DFT results

We ran r²SCAN on GaGeLaZn2 in Imm2, No. 44 and found that its lattice parameter a is 4.315 Å, its length of lattice vector b is 4.345 Å, its c is 10.46 Å, its mass per unit volume is 6.979 g/cm3 and its avg. NN distance rNN is 2.635 Å. We ran r²SCAN on MoNi4 in I4/m, No. 87 (under biaxial strain of -1.5% in the (001) plane) and found that its lattice parameter a is 5.586 Å, its c is 3.588 Å, its mass per unit volume is 9.809 g/cm3, its avg. NN distance rNN is 2.484 Å, its shortest bond length from Mo to its first coordination sphere is 2.501 Å and its longest Mo–X distance (X = first-shell neighbor) is 2.521 Å. Experiment gives unstrained MoNi4 (I4/m) a = 5.72, c = 3.564 Å. We ran r²SCAN on In2Te in P-3m1, No. 164 (remark: doubtful) and found that its lattice parameter a is 4.413 Å. We ran HSE on CuKNa4O2Se in P4/mmm, No. 123 and found that its lattice parameter a is 4.627 Å, its c is 8.811 Å, its mass per unit volume is 2.689 g/cm3 and its avg. NN distance rNN is 2.288 Å. We ran r²SCAN on ordered BaPdTe0.75Se0.25 in Imm2, No. 44 (under biaxial strain of +3% in the (010) plane) and found that its lattice parameter a is 4.820 Å, its length of lattice vector b is 17.61 Å, its c is 8.352 Å, its mass per unit volume is 6.729 g/cm3, its avg. NN distance rNN is 3.002 Å and its shortest bond length from Te to its first coordination sphere is 2.783 Å. When BeTe2Zn in P-4m2, No. 115 (under uniaxial strain of -1.6% in the [110] direction) is calculated with r²SCAN, the lattice parameter a is 4.130 Å, the c is 5.957 Å, the mass per unit volume is 5.387 g/cm3, the avg. NN distance rNN is 2.513 Å, the shortest bond length from Te to its first coordination sphere is 2.477 Å and the longest Te–X distance (X = first-shell neighbor) is 2.619 Å. When AlIn2NSb2 in P3m1, No. 156 (at 6 GPa) is calculated with r²SCAN, the lattice parameter a is 4.023 Å, the c is 10.17 Å, the mass per unit volume is 5.987 g/cm3, the avg. NN distance rNN is 2.330 Å, the shortest bond length from N to its first coordination sphere is 1.840 Å and the longest N–X distance (X = first-shell neighbor) is 1.840 Å. When PdTa in P4/nmm, No. 129 is calculated with r²SCAN, the lattice parameter a is 3.288 Å, the c is 6.065 Å, the mass per unit volume is 14.56 g/cm3 and the avg. NN distance rNN is 2.695 Å. We ran r²SCAN on V2B3 in Cmcm (+2% uniaxial strain along [100]) and found that its lattice parameter a is 3.082 Å, its length of lattice vector b is 18.28 Å, its c is 2.959 Å, its mass per unit volume is 5.351 g/cm3, its avg. NN distance rNN is 1.941 Å and its shortest bond length from V to its first coordination sphere is 2.214 Å. In experiments on V2B3 (Cmcm), a = 3.06, b = 18.429, c = 2.984 Å (diffraction, on the paper's own axes). We ran HSE06+D3 on Cl3Te in Cm, No. 8 (at 6 GPa) and found that its lattice parameter a is 5.937 Å, its length of lattice vector b is 10.69 Å, its c is 6.308 Å, its mass per unit volume is 4.089 g/cm3, its avg. NN distance rNN is 2.434 Å and its shortest bond length from Cl to its first coordination sphere is 2.366 Å. We ran r²SCAN on BeCdSe2 in Cm, No. 8 (at 1 GPa) and found that its lattice parameter a is 12.99 Å, its length of lattice vector b is 3.890 Å, its c is 7.032 Å, its mass per unit volume is 5.279 g/cm3, its avg. NN distance rNN is 2.331 Å and its shortest bond length from Cd to its first coordination sphere is 2.614 Å. We ran r²SCAN on chalcopyrite CuGaSe2 in I-42d and found that its lattice parameter a is 5.608 Å, its c is 11.10 Å, its mass per unit volume is 5.542 g/cm3, its avg. NN distance rNN is 2.414 Å, its shortest bond length from Se to its first coordination sphere is 2.408 Å and its longest Se–X distance (X = first-shell neighbor) is 2.432 Å. Measurements on CuGaSe2 (I-42d) find a = 5.618, c = 11.01 Å (chalcopyrite, 298 K) and a density of 5.56 g/cm³ (chalcopyrite). We ran GGA-PBEsol on ordered Mg0.5Zn0.5La in Fm-3m, No. 225 and found that its lattice parameter a is 7.581 Å, its mass per unit volume is 5.602 g/cm3 and its avg. NN distance rNN is 3.283 Å. We ran r²SCAN on ordered GaP0.4As0.2Sb0.4 in R3m, No. 160 and found that its lattice parameter a is 4.081 Å, its c is 50.05 Å, its mass per unit volume is 5.030 g/cm3 and its avg. NN distance rNN is 2.455 Å. We ran r²SCAN on ordered Ba0.5Sr0.5CuSF in P4mm, No. 99 and found that its lattice parameter a is 4.012 Å, its c is 8.878 Å, its mass per unit volume is 5.277 g/cm3, its avg. NN distance rNN is 2.453 Å, its shortest bond length from Ba to its first coordination sphere is 2.614 Å and its longest Ba–X distance (X = first-shell neighbor) is 2.614 Å. We ran r²SCAN on ordered TiPtGe0.75Si0.25 in Amm2, No. 38 and found that its lattice parameter a is 4.190 Å, its length of lattice vector b is 8.383 Å, its c is 11.86 Å, its mass per unit volume is 9.712 g/cm3 and its avg. NN distance rNN is 2.551 Å.